Calculated properties

[r2SCAN meta-GGA] TlAgTe2 [I-4m2]: length of lattice vector a = 3.579 Å, length of lattice vector c = 18.704 Å [measured: a = 3.92, c = 15.22 Å (298 K)]
[r2SCAN+rVV10] CaMg2Bi2 [P-3m1]: length of lattice vector a = 4.735 Å, length of lattice vector c = 7.652 Å [measured: a = 4.733, c = 7.678 Å (CaAl2Si2 type, trigonal, 300 K, neutron powder diffraction)]
[BLYP] monoclinic NaNiO2: length of lattice vector a = 5.589 Å, unit-cell parameter b = 2.878 Å, length of lattice vector c = 5.687 Å, ∠(a, c) = 112.10 degrees [measured: a = 5.321, b = 2.844, c = 5.582 Å (powder diffraction, on the paper's own axes)]
[BEEF-vdW] Ba4B11O20F [Cmc21]: length of lattice vector a = 19.110 Å, unit-cell parameter b = 10.885 Å, length of lattice vector c = 8.751 Å [measured: a = 18.811, b = 10.715, c = 8.603 Å (296 K, diffraction, on the paper's own axes)]